With MS2, we obtain for AlB4N5 (R3m, #160) a calculated minimum direct energy gap of 4.309 eV.
With PBE+D3, we obtain for β-InSe (P63/mmc) (-4.5% biaxial strain in the (0001) plane) a calculated minimum direct energy gap of 1.082 eV. In experiments on InSe (P63/mmc), the band gap is 1.34 eV (as the energy of the lowest free exciton, at 17 K, by optical absorption, on a single crystal).
Calculations on zinc-blende hafnium(IV) carbide with GW (G0W0 from PBEsol) yield a calculated minimum direct energy gap of 0.652 eV.
With RPBE, we obtain for a sheet of Pt4Tl2Bi3Cl3 a calculated minimum direct energy gap of 1.412 eV.
With HSE06@PBE, we obtain for calcium lanthanum sulphide (I-42d, #122) (-2% isotropic strain within the (001) plane) a calculated minimum direct energy gap of 3.019 eV. As measured, unstrained CaLa2S4 (Th3P4 type, I-43d) has a band gap of 2.7 eV (powder).
With r2SCAN, we obtain for Sc2TaVO8 (I-4, #82) (+3% biaxial (001) strain at constant perpendicular cell length) a calculated minimum direct energy gap of 2.848 eV.
Calculations on zinc-blende gallium mononitride with HSE06 yield a calculated minimum direct energy gap of 3.048 eV. When it is measured, the band gap is 3.3 eV (cubic).
Calculations on dicalcium nitride hydride (P-3m1, #164) (-2% strain applied along the [0001] axis) with GW (G0W0 from PBE) (remark: doubtful: the result may have an error that comes from the set-up or the analysis) yield a calculated minimum direct energy gap of 2.178 eV.
With HSE06, we obtain for HgZnSSe (P3m1) (-0.8% biaxial strain in the (0001) plane) a calculated minimum direct energy gap of 0.796 eV.
With GW (G0W0 from PBE), we obtain for cubic diamond (carbon) (+3% strain applied along the [001] axis) a calculated minimum direct energy gap of 7.023 eV. When unstrained C (diamond, Fd-3m) is measured, the smallest direct gap is 7.3 eV (298 K).
Calculations on beta-germanium(II) telluride with HSE03 (remark: doubtful: the step to a band edge, which was taken from another method's bands, may not hold here) yield a calculated minimum direct energy gap of 0.288 eV.
With GW (G0W0 from PBEsol), we obtain for ScBiAl2O6 (R3) (remark: doubtful: the step to a band edge, which was taken from another method's bands, may not hold here) a calculated minimum direct energy gap of 4.490 eV.
With AM05, we obtain for CdZnSi2O6 (R3) a calculated minimum direct energy gap of 3.127 eV.
With r2SCAN, we obtain for InAlO3 (R-3c, #167) a calculated minimum direct energy gap of 2.636 eV.
With LDA, we obtain for hafnium(IV) sulfide (P21/c, #14) a calculated minimum direct energy gap of 0.994 eV.
Calculations on LiLaI4 (Pmc21) with LDA yield a calculated minimum direct energy gap of 2.171 eV.